{"formula": "GaAl2N3", "sg": "P3m1", "xc": "DFT-PBEsol", "theoretical minimum vertical band gap [eV]": 2.932, "observed": "GaAl2N3 (alloy, P63mc): band gap 4.87 eV (film, optical transmittance and reflectance)"}
{"formula": "Nb3C2", "sg": "P4/mbm", "xc": "MACE-MPA-0 (machine-learned potential)", "lowest q = 0 optical phonon frequency ν_opt (minus sign if imaginary) [cm⁻¹]": 116.5}